L12 FePd3
functional: EAM (force field)
bulk modulus: 197 GPa
experimental value: bulk modulus 183 GPa (atomically ordered cubic (Cu3Au type), high-pressure powder neutron diffraction)

rhombohedral gallium arsenide [R-3m, no. 166], in the unit cell of GaP
functional: PBEsol
bulk modulus: 114 GPa
experimental value: unstrained GaAs (cubic, F-43m): bulk modulus 75 GPa

rhombohedral TiNbCGe [R3m, no. 160]
functional: PET-MAD-S 1.6 (machine-learned potential)
bulk modulus: 145 GPa

monoclinic H2CdGeO4 [Pm, no. 6]
functional: SevenNet-l3i5 (machine-learned potential)
bulk modulus: 113 GPa

Fe2Co2PtNi3 [Pmm2]
functional: SevenNet-0 (machine-learned potential)
bulk modulus: 182 GPa

cubic Cu7Ni [Fm-3m, no. 225]
functional: GFN1-xTB (tight binding)
bulk modulus: 75 GPa

InGaAlP3 [P3m1]
functional: GFN1-xTB (tight binding)
bulk modulus: 71 GPa

cubic ScTi3N4 [Pm-3m, no. 221], in the unit cell of ScIn3N4
functional: PET-OMAD-S (machine-learned potential)
bulk modulus: 96 GPa

monoclinic MnZnS2 [Cm, no. 8]
functional: PET-OMat-S (machine-learned potential)
bulk modulus: 62 GPa

cubic perovskite yttrium orthoaluminate
functional: MACE-MPA-0 (machine-learned potential)
bulk modulus: 191 GPa
experimental value: YAlO3 (Pnma): bulk modulus 192 GPa

orthorhombic ScPb2TaO6 [Amm2, no. 38]
functional: MACE-MPA-0 (machine-learned potential)
bulk modulus: 104 GPa

trigonal Ga4TeSe3 [P3m1, no. 156]
functional: PET-OMAD-S+D3(BJ) (machine-learned potential)
bulk modulus: 38 GPa

YAgSeTe [R3m]
functional: PET-OMat-S+D3(BJ) (machine-learned potential)
bulk modulus: 60 GPa

rhombohedral Ge2SnN4 [R3m, no. 160]
functional: PET-OMAD-S (machine-learned potential)
bulk modulus: 200 GPa

orthorhombic La3Pb7 [Cmmm, no. 65]
functional: PET-MAD-S 1.6 (machine-learned potential)
bulk modulus: 38 GPa

half-Heusler ScNiSb [F-43m, no. 216]
functional: r2SCAN
bulk modulus: 112 GPa